First-principles data

tetragonal Ti10Sn2N5 (I4/mmm) by r2SCAN -> largest atomic moment 0.61 μB, magnetisation 0.00 T, size of the spin polarisation at Fermi level 0.00 %, lead of parallel spins over the best other order -7 meV per magnetic atom
L10 CoNi, (101) facet by r2SCAN -> surface energy 2.28 J/m²
CsRb2LuNb2O8 (P-3m1), (0001) surface by r2SCAN -> ionization energy 6.15 eV
interface of GaSb with In0.625Al0.375As0.8125Sb0.1875, (001) orientation, at the in-plane lattice constant of In0.875Al0.125As by HSE06 with spin–orbit coupling -> electron barrier from the first layer into the second -0.494 eV, hole barrier from the first layer into the second 0.674 eV, theoretical first layer's gap 0.655 eV, theoretical second layer's gap 0.835 eV
AlN(11-20)/NaNO3(10-11) junction, lattice match 2 by r²SCAN+rVV10 with HSE06 band edges -> valence offset (film less substrate) 1.74 eV, conduction offset (film less substrate) 2.26 eV
P63/mmc Zr(10-10) on Fm-3m SrO(100) by r²SCAN+rVV10 (remark: this method failed a lab check: work of separation) -> work of separation 1.32 J/m²
TiN(100) grown on NdOCl(001) by r²SCAN+rVV10 (remark: this method failed a lab check: work of separation) -> work of separation 0.366 J/m²
Fm-3m Au(111) on P63/m Si3N4(10-10) by r²SCAN+rVV10 with HSE06 band edges (remark: this method failed a lab check: a barrier's change between two metals on one substrate) -> electron barrier 4.39 eV, hole barrier 1.40 eV; vs lab value: Au on Si3N4 (amorphous): Schottky barrier for holes = 1.9 eV (film)
Co2Si(100) grown on SnO2(100), lattice match 2 by r²SCAN+rVV10 (remark: this method failed a lab check: work of separation) -> work of separation 2.39 J/m²
CaTiO3(100)/La2Si2O7(011) junction, lattice match 2 by r²SCAN+rVV10 with HSE06 band edges -> valence offset (film less substrate) -0.404 eV, conduction offset (film less substrate) -3.43 eV
Cu(100) grown on ScAl3(100), lattice match 2 by r²SCAN+rVV10 -> work of separation 3.25 J/m², shortest distance across 2.42 Å, contact potential 0.150 eV
CeO2(110)/cubic ZnS(110) junction by r²SCAN+rVV10 with HSE06 band edges -> valence offset (film less substrate) -1.83 eV, conduction offset (film less substrate) -1.75 eV
P63/mmc Hf(0001) on P63/mmc PtSn(10-10) by r²SCAN+rVV10 -> work of separation 3.22 J/m², shortest distance across 2.68 Å, contact potential 0.161 eV
monoclinic PdHf3O8 (P2) by HSE06 -> theoretical least direct gap 2.72 eV
SrSe(100)/SrS2(001) junction by r²SCAN+rVV10 with HSE06 band edges -> valence offset (film less substrate) 1.35 eV, conduction offset (film less substrate) 1.92 eV
Rh(001) in contact with ZnO(10−10) by r²SCAN+rVV10 (remark: this method failed a lab check: a work of adhesion's change between two substrates) -> work of separation 2.24 J/m², work of adhesion (at most twice the metal's surface energy) 2.24 J/m², contact angle 106 degrees
Nb2AlC(0001) grown on AlF3(0001) by r²SCAN+rVV10 (remark: this method failed a lab check: work of separation) -> work of separation 1.92 J/m²
Fm-3m KBr(100) on Pnna GeAsSe(001) by r²SCAN+rVV10 -> work of separation 0.202 J/m², shortest distance across 3.47 Å, interface dipole -0.294 eV
NiAl(110) in contact with NbN(110) by r²SCAN+rVV10 -> spacing 1.90 Å
hexagonal Co(0001) grown on hexagonal BN(0001), lattice match 2 by r²SCAN+rVV10 -> shortest distance across 3.04 Å, interface dipole 1.47 eV
CaF2(110)/AgAuF4(110) junction, lattice match 2 by r²SCAN+rVV10 with HSE06 band edges -> valence offset (film less substrate) -1.79 eV, conduction offset (film less substrate) 5.40 eV
CaS(100)/Sb2S3(100) junction by r²SCAN+rVV10 with HSE06 band edges -> valence offset (film less substrate) 0.267 eV, conduction offset (film less substrate) 1.88 eV
WC-type NbN (P-6m2) by r2SCAN -> bulk modulus 332 GPa; vs lab value: NbN (hexagonal epsilon-NbN, P63/mmc): bulk modulus = 373.3 GPa (ceramic, 300 K, ultrasonic interferometry)
interface of Ga0.6875In0.3125As with In0.3125Al0.6875As0.1875P0.8125, (001) orientation, at the in-plane lattice constant of In0.25Al0.75As by HSE06 with spin–orbit coupling -> electron barrier from the first layer into the second 0.458 eV, hole barrier from the first layer into the second 0.591 eV, theoretical first layer's gap 0.801 eV, theoretical second layer's gap 1.85 eV
MoO3(100)/ZnGa2O4(100) junction by r²SCAN+rVV10 with HSE06 band edges -> valence offset (film less substrate) -0.163 eV, conduction offset (film less substrate) -1.38 eV
monolayer MoTe2 stacked on monolayer TiNBr by r²SCAN+rVV10 with HSE06 band edges (remark: unreliable, as it has next to no gap) -> electron barrier from the lower sheet into the upper 0.619 eV
hexagonal CdS(10-10)/PrBr3(10-10) junction by r²SCAN+rVV10 with HSE06 band edges (remark: 4f levels left out) -> valence offset (film less substrate) 0.958 eV, conduction offset (film less substrate) -1.16 eV
tetragonal YSi2(001) deposited on InGaAs2(100) [zincblende (110)] by r²SCAN+rVV10 with HSE06 band edges (remark: this method failed a lab check: a barrier's change between two metals on one substrate) -> electron barrier 0.164 eV, hole barrier 0.395 eV
P42/mnm IrO2(110) on Amm2 BaTiO3(100) by r²SCAN+rVV10 with HSE06 band edges (remark: this method failed a lab check: a barrier's change between two metals on one substrate) -> electron barrier 1.40 eV, hole barrier 2.11 eV
AgInSe2(101) grown on trigonal GeO2(10-10) by r²SCAN+rVV10 -> shortest distance across 2.01 Å, interface dipole -0.758 eV
Fm-3m CaO(100) on Pn-3m SiC2N4(100) by r²SCAN+rVV10 -> shortest distance across 1.65 Å, interface dipole -4.75 eV
Fm-3m Pt(111) on P63/m Si3N4(0001) by r²SCAN+rVV10 -> shortest distance across 2.07 Å, interface dipole 0.0636 eV